Computed values

At the rev-vdW-DF2 level, a free-standing 2D crystal of orthorhombic ordered SnS0.5Se0.5 (Pmc21) (2 layers thick) (remark: doubtful) shows an ionization potential of 4.61 eV.
At the LDA level, monoclinic La2C2O(010) surface (C2/c) (d_slab = 6.4 Å) shows a computed VBM–CBM gap of 0.00 eV.
According to optB86b-vdW, a thin film exposing the (001) face of ordered Sc0.5Al0.5N (parent-cubic {100} orientation, thickness of about 8 Å, with replacement of the outermost scandium by indium) has an ionization potential of 3.36 eV.
At the HSE06 level, a neutral vacant C site (site 2 of 2) in monoclinic RbC3O3 (C2/m) (28-atom supercell) shows a greatest distance moved by any host atom of 1.212 angstrom.
At the PET-OMat-S (machine-learned potential) level, tetragonal Ag2HgBr4 (I-4) shows an elastic stiffness constant C44 of 6.45 GPa, a maximum phonon frequency at Γ (simulation cell) of 143.9 cm-1, a polycrystalline Poisson's ratio ν (Hill average) of 0.283, an aggregate compressional wave velocity VP of 1.780 km/s, an isotropic aggregate VS of 0.979 km/s and a Debye temperature from elastic wave velocities of 99.91 K.
According to LDA, tetragonal Hf2TaSi2(100) surface (P4/mbm) (d_slab = 16.9 Å) has a density of electronic states g(E) within roughly 0.2 eV on either side of the Fermi level of 0.653 states/eV per atom.
According to MACE-MPA-0 (machine-learned potential), the (100) surface of YPt5Al2 (I4/mmm) (6.1 Å film) has a surface energy σ of 1.50 J/m².
At the GGA-PBEsol level, the (110) surface of InSnI3 (C2/m) (8.6 Å film) shows an ionization potential of 5.39 eV.
At the r2SCAN+rVV10 level, monoclinic Ti2MnTe6 (C2/m) shows an E_f of -0.68 eV per atom.
According to GGA-PBEsol, Heusler ZrNi2In (Fm-3m) has a mean atomic volume of 15.1 Å³ per atom.
According to WC, tetragonal Zn4CdS4Se (I-4) (remark: doubtful: it includes the strain energy of another functional's geometry) has an E_f of -0.70 eV per atom.
According to optB88-vdW, CoAu3Al6 (P3m1) has a density of electronic states g(E) within roughly 0.4 eV on either side of the Fermi level of 0.246 states/eV per atom.
At the PBEsol+DMFT level, B2 RuSi shows a largest long-lived d-shell local moment in the paramagnetic state of 0.000 Bohr magnetons and a largest equal-time local magnetic moment of any d shell of 1.397 Bohr magnetons.
According to SCAN+rVV10, a neutral vacant Rh site in rhombohedral RhCu5 (R32) (24-atom supercell) has a density of electronic states g(E) within roughly 0.4 eV on either side of the Fermi level of 0.443 states/eV per atom.
Experiment gives Sb2S3 (Pnma) a volume of 24.41 Å³/atom (diffraction). According to r2SCAN+D3(BJ), orthorhombic Sb2S3 has a mean atomic volume of 24.5 Å³ per atom.
At the optPBE-vdW level, Li substituting for Ca in Ca2MgCu3Sn4 (C222) (1 in 6) (remark: doubtful: it includes the strain energy of another functional's geometry) shows a substitution energy E_sub of 1.57 eV.
At the GGA-PBEsol level, tetragonal Ni7PdPt8 (I4/mmm) (middle pair) shows a density of electronic states g(E) within roughly 0.4 eV on either side of the Fermi level of 1.520 states/eV per atom, a spin polarization near EF of -31.11 %, a net spin magnetisation per cell of 14.56 Bohr magnetons, a largest local magnetic moment (spin contribution) of 0.709 Bohr magnetons and a pair binding energy (negative = bound) of -0.003 eV.
Experimentally, undoped ScVO4 (I41/amd) has an optical gap of 3.49 eV (77 K, lowest band of the luminescence excitation spectrum). At the HSE06 level, vanadium-site Pd in scheelite ScVO4 (1/4 substitution) shows a computed maximum gap around the Fermi energy of 1.556 eV, a computed electronic gap between occupied and empty levels of 0.880 eV, a net spin magnetisation per cell of 1 Bohr magnetons and a largest local magnetic moment (spin contribution) of 0.294 Bohr magnetons.
At the r2SCAN+rVV10 level, hexagonal VMo2CrN4(11-20) surface (P-6m2) (d_slab = 5.5 Å) shows a surface energy σ of 3.06 J/m².
At the BEEF-vdW level, Mg-site Au in tetragonal Mg2CdZn2O5 (I-4m2) (1/10 substitution) shows a net spin magnetisation per cell of 1.002 Bohr magnetons and a largest local magnetic moment (spin contribution) of 0.254 Bohr magnetons.
At the HSE06 level, Cd-site Ge in monteponite (CdO) (1/16 substitution) shows a density of electronic states g(E) within roughly 0.4 eV on either side of the Fermi level of 0.055 states/eV per atom.
At the r²SCAN level, a neutral Si-on-Ni antisite in ScRuNiSi2 (I-4m2) (25-atom cell, from the pure elements) shows an E_form of 1.52 eV.
At the GGA-PBEsol level, Ni-site Fe in tetragonal Pd6NiCu (P4/mmm) (1/4 substitution) shows a substitution energy E_sub of -0.61 eV.
At the GAM level, Ge-site Te (site 2 of 2) in orthorhombic GeS2 (Fdd2) (1/12 substitution) (remark: doubtful: it includes the strain energy of another functional's geometry) shows a substitution energy E_sub of 2.15 eV.